Calculated properties

compound  space group  system  expt.  theory  theoretical band gap [eV]
AlIn2P2As  #156  -1.5% biaxial strain in the (0001) plane  -  PBEsol  0.99
zinc telluride  -  -  band gap = 2.26 eV  DD-r2SCANH  2.52
SnB2TiO6  #148  -0.8% biaxial strain in the (11-20) plane  -  HLE17  1.88
GaAg2BO4  #82  +0.75% biaxial strain in the (001) plane  -  HSE06  2.04